DFT results

- Sr2Ta3O8 (space group C2/m, #12): MACE-MPA-0 (machine-learned potential) volume 14.5 A^3/atom
- C26H26S2 (space group P-1, #2), at a pressure of 2 GPa: rVV10 (remark: doubtful: the cell isn't fully relaxed) volume 8.1 A^3/atom; vs expt.: C26H26S2 (P-1) at ambient pressure: volume 9.44 Å³/atom (120 K, diffraction)
- HgPb3Se2Te2 (space group R3m, #160): GFN1-xTB (tight binding) volume 27.2 A^3/atom
- MgPbSSe (space group P-6m2, #187), +1.6% equibiaxial strain in (0001): PET-MAD-S 1.6+D3(BJ) (machine-learned potential) volume 23.7 A^3/atom
- C6H8N2O4S (space group P21/m, #11): r²SCAN+D4 volume 10.1 A^3/atom
- Ru7Pt (space group Fmm2, #42): DFT (PBEsol) volume 13.5 A^3/atom
- CdGeZn2O4 (space group P2/m): MACE-MPA-0 (machine-learned potential) volume 11.8 A^3/atom
- Ba3NiO4 (space group R-3c), +2% uniaxial strain along [0001]: DFT (r2SCAN) volume 18.6 A^3/atom